Computed values

Formula  Symmetry  Method  Volume [Å³/atom]  measured
GaP (gallium phosphide)  #136  r²SCAN+D3(BJ)  21  GaP (F-43m): volume 20.24 Å³/atom (diffraction)